Calculated properties

Formula & Symmetry & Case & experimental value & Method & Remark & Result \\
\hline
ordered Hg$_{0.25}$Zn$_{0.75}$S & Pm, #6 & Se$_\text{S}$ defect (site 3 of 4), 1 of 16 replaced & - & SOGGA11-X & - & computed largest gap near E$_F$ 4.067 eV; computed energy gap between occupied and unoccupied states 4.067 eV \\
KGeO6I & P312 & neutral O interstitial, 27-atom cell & - & DD-RSH-CAM+SOC & - & computed largest gap near E$_F$ 6.347 eV; computed energy gap between occupied and unoccupied states 6.347 eV \\
alpha-TeO2 & P41212 & W substituting for Te, 1 in 8 & undoped TeO2 (P43212): band gap = 3.69 eV (powder, 295 K, diffuse reflectance) & RS-DDH & doubtful & computed largest gap near E$_F$ 1.683 eV \\
orthorhombic gadolinium orthoaluminate & - & - & optical gap = 7.08 eV (host exciton energy), ordered moment = 6.1 μB (for Gd, below 0.83 of the Néel temperature, neutron diffraction) & N12-SX & - & computed largest gap near E$_F$ 6.762 eV; computed energy gap between occupied and unoccupied states 6.762 eV; largest on-site spin moment 6.836 μB \\
wadsleyite (dimagnesium silicate) & Imma, #74 & Mn$_\text{Si}$ defect, 1 of 8 replaced & undoped Mg2SiO4 (Pnma): optical gap = 8.4 eV (optical absorption and reflectivity) & HSE06 & - & computed largest gap near E$_F$ 2.867 eV; computed energy gap between occupied and unoccupied states 2.867 eV; M$_{tot}$ per cell 3 μB; largest on-site spin moment 2.519 μB \\
In$_4$Zn$_4$PO$_9$ & R3m, #160 & middle dopant pair & - & HSE06 & - & computed largest gap near E$_F$ 0.581 eV; M$_{tot}$ per cell 2 μB; largest on-site spin moment 0.440 μB \\
AlPtCoTi & R3m, #160 & Pd$_\text{Pt}$ defect, 1 of 8 replaced & - & HSE12s & - & computed largest gap near E$_F$ 0.297 eV; computed energy gap between occupied and unoccupied states 0.297 eV; M$_{tot}$ per cell 0.000 μB; largest on-site spin moment 1.955 μB \\
monoclinic FeAsO4 & P21/c & Ti substituting for Fe, 1 in 8 & - & PBEsol & not the ground state & computed largest gap near E$_F$ 0.645 eV; computed energy gap between occupied and unoccupied states 0.000 eV \\
ordered In$_{0.375}$Ga$_{0.125}$Al$_{0.5}$As & Pm, #6 & - & - & TPSS & - & computed largest gap near E$_F$ 0.901 eV; computed energy gap between occupied and unoccupied states 0.901 eV \\
stishovite (SiO2) & P42/mnm & - & optical gap = 8.75 eV (single crystal, 290 K, optical absorption threshold) & HSEsol & - & computed largest gap near E$_F$ 7.957 eV; computed energy gap between occupied and unoccupied states 7.957 eV \\
Zn$_4$CsP$_2$As & P4/mmm, #123 & - & - & HSE06 & - & computed largest gap near E$_F$ 0.937 eV; computed energy gap between occupied and unoccupied states 0.937 eV \\
PbCl2-type calcium difluoride & - & Ce$_\text{Ca}$ defect, 1 of 8 replaced & undoped CaF2 (Fm-3m): band gap = 12.0 eV (298 K) & PBEsol+U+SOC & - & computed largest gap near E$_F$ 7.236 eV; computed energy gap between occupied and unoccupied states 0.000 eV \\
ZrP$_2$O$_6$F$_2$ & P-3, #147 & - & - & LDA & - & computed largest gap near E$_F$ 4.132 eV; computed energy gap between occupied and unoccupied states 4.132 eV \\
clinopyroxene magnesium metagermanate & - & - & MgGeO3 (Pbca): optical gap = 5.68 eV (polycrystal, 295 K, diffuse reflectance) & GW (G₀W₀@PBEsol) & - & computed largest gap near E$_F$ 5.086 eV; computed energy gap between occupied and unoccupied states 5.086 eV \\
SnAl$_2$CdO$_6$ & P-3m1, #164 & Ag$_\text{Cd}$ defect, 1 of 4 replaced & - & HSE03 & doubtful: the moment doesn't fit the electron count, so bands are partly filled on this k-mesh & computed largest gap near E$_F$ 0.890 eV; computed energy gap between occupied and unoccupied states 0.000 eV; M$_{tot}$ per cell 1.491 μB; largest on-site spin moment 0.581 μB \\
LuO$_2$ & C2/m, #12 & Ti$_\text{Lu}$ defect, 1 of 8 replaced & - & PBEsol & doubtful & computed largest gap near E$_F$ 0.816 eV \\